Mo (R-3m) by PET-OMAD-S (machine-learned potential) → atomic volume 15.6 Å³/atom; vs experiment: Mo (Im-3m): volume 15.59 Å³/atom (diffraction)
Al4PAs2Sb (R3m) by DFT-LDA → atomic volume 23.5 Å³/atom